Calculated properties

[PET-OMAD-S (machine-learned potential)] orthorhombic AlGa₂In₂Sb₅ (space group Imm2, orthorhombic): polycrystalline shear modulus in the Voigt-Reuss-Hill approximation = 22.71 GPa, VRH Young's modulus = 58.33 GPa, Poisson's ratio (Voigt–Reuss–Hill average) = 0.284, Vickers hardness (empirical model) = 3.429 GPa, longitudinal sound velocity vl (polycrystalline) = 3.739 km/s, aggregate shear-wave velocity VS = 2.052 km/s
[optB88-vdW] tetragonal Ag₂Zn (space group I4/mmm, tetragonal), -1.2% equibiaxial strain in (100): atomic volume = 17.0 Å³ per atom
[DFT (LDA)] monoclinic H₃Nb₂S₆Ta (space group Cm, monoclinic): harmonic mean of the directional hole effective masses = 1.248 m_e
[OFR2] NbVTa2 (space group Fm-3m): atomic volume = 16.6 Å³ per atom
[hybrid DFT (HSE06)] monoclinic Cu₁₀InSn (space group C2/m, monoclinic) (remark: doubtful): E_mix (ref. Cu₅Sn and Cu₅In, both Cmmm) = -1.490 meV atom⁻¹
[HSE06+BSE] LiNbO3-type MgTiO3 (space group R3c), +2% uniaxial strain along [11-20], other dimensions held: binding energy of the lowest Q = 0 exciton = 0.919 eV, excitation energy of the lowest-lying bright excitonic state = 4.384 eV, refractive index at 589 nm including excitonic effects = 2.297 [expt.: unstrained MgTiO3 (geikielite (hexagonal), R-3): refractive index = 2.19 (mean index)]
[DFT (r2SCAN)] 15R-SZn (space group R3m, rhombohedral), uniaxial [11̄00] strain of -1.5%: atomic volume = 19.5 Å³ per atom [expt.: unstrained SZn (15-layer polytype, R3m): volume = 19.85 Å³/atom (diffraction)]
[PET-OMAD-S (machine-learned potential)] monoclinic Cu₂GaInO₄ (space group P2/m, monoclinic): wavenumber of the lowest-lying optical phonon at the Brillouin zone centre (negative if imaginary) = 49.74 cm⁻¹
[hybrid DFT (HSE06)] In2NSb (space group R3m): computed band gap = 0.00 eV
[HSE06+D3(BJ)] monoclinic CH₅NO₂ (space group Pc, monoclinic): computed band gap = 6.90 eV
[DFT (PBEsol)] trigonal LiNaS₄V₂ (space group P3̄m1, trigonal): formation energy from the elements = -1.20 eV/atom
[PET-MAD-S 1.6 (machine-learned potential)] trigonal CdKLiS₂ (space group P3m1, trigonal): atomic volume = 23.3 Å³ per atom
[r²SCAN+D3(BJ)] K2AuLiS2 (space group C2/m): atomic volume = 27.7 Å³ per atom
[DFT (PBEsol)] rhombohedral CGePb₄Sn₂ (space group R3m, rhombohedral): computed band gap = 0.00 eV
[DFT (r2SCAN)] SnSi2Ge (space group Cm): E_mix (ref. Si₃Ge and Sn₃Ge, both C2/m) = 64.85 meV atom⁻¹
[optB88-vdW] tetragonal GeO (space group P4/nmm, tetragonal): atomic volume = 15.2 Å³ per atom
[DFT (PBEsol)] tetragonal Ca₂InNPd (space group P4/mmm, tetragonal): K0 = 74 GPa
[MS1] tetragonal BaO₆Sb₂ (space group P4/mmm, tetragonal), +2% equibiaxial strain in (001): computed band gap = 0.00 eV
[hybrid DFT (HSE06)] tetragonal Ba₁₀CaLa (space group I4/mmm, tetragonal), +1% equibiaxial strain in (100): average DOS within approximately ±0.4 eV of the Fermi level = 1.288 states/eV per atom, strain energy Es = 0.672 meV atom⁻¹, avg. in-plane stress (+ = tension) = 0.173 GPa
[DFT (r2SCAN)] rhombohedral ordered Ge₀.₅Si₀.₅C (space group R3m, rhombohedral), 20 GPa: atomic volume = 10.6 Å³ per atom
[DFT (LDA)] orthorhombic MoTaV₂W₂ (space group Amm2, orthorhombic) (remark: doubtful: it includes the strain energy of another functional's geometry): formation energy from the elements = -0.05 eV/atom
[hybrid DFT (HSE06)] tetragonal K₂Te (space group P4/nmm, tetragonal): computed direct gap Eg,dir = 2.605 eV
[DFT (LDA)] hexagonal N₃Ta₂V (space group P6̄2c, hexagonal): average DOS within approximately ±0.4 eV of the Fermi level = 0.285 states/eV per atom
[r²SCAN+D3(BJ)] As2S2Se (space group R-3m): harmonic mean of the directional hole effective masses = 0.446 m_e
[HSE03] Pd2In3 (space group P-3m1): wavenumber of the lowest-lying optical phonon at the Brillouin zone centre (negative if imaginary) = 87.54 cm⁻¹
[r²SCAN+D3(BJ)] SnNI (space group P4/nmm), on the lattice of CeNI: wavenumber of the lowest-lying optical phonon at the Brillouin zone centre (negative if imaginary) = -71.25 cm⁻¹
[hybrid DFT (HSE06)] CaIr2SiPb (space group I4mm): K0 = 103 GPa
[optPBE-vdW] tetragonal AuCu₃Pt₂ (space group P4/mmm, tetragonal) (remark: doubtful: the average over energy may be far from the value at the Fermi level itself, and can even change the other way): average DOS within approximately ±0.2 eV of the Fermi level = 0.356 states/eV per atom
[PET-MAD-S 1.6 (machine-learned potential)] trigonal In₂Pt₂Sn (space group P3̄m1, trigonal): atomic volume = 20.6 Å³ per atom
[DD-r²SCANH+SOC] Mg4Al3GaAs4O4 (space group P1): computed direct gap Eg,dir = 2.611 eV
[optB86b-vdW] orthorhombic PbTa₂ (space group Cmcm, orthorhombic) (remark: doubtful: it includes the strain energy of another functional's geometry): formation energy from the elements = 0.37 eV/atom
[EV93] tetragonal AgI₄Sc (space group I4̄, tetragonal), 3 GPa: mean electronic dielectric constant ε∞ = 4.850, orientationally averaged refractive index in the long-wavelength limit = 2.202, optical birefringence (extraordinary minus ordinary) = -0.010